Calculated properties

Experimentally, PbTiO3 (P4mm) has a volume of 12.62 Å³/atom (298 K, diffraction). Within DFT (PBEsol), tetragonal perovskite lead titanium oxide is found to have a volume of 13 A^3/atom.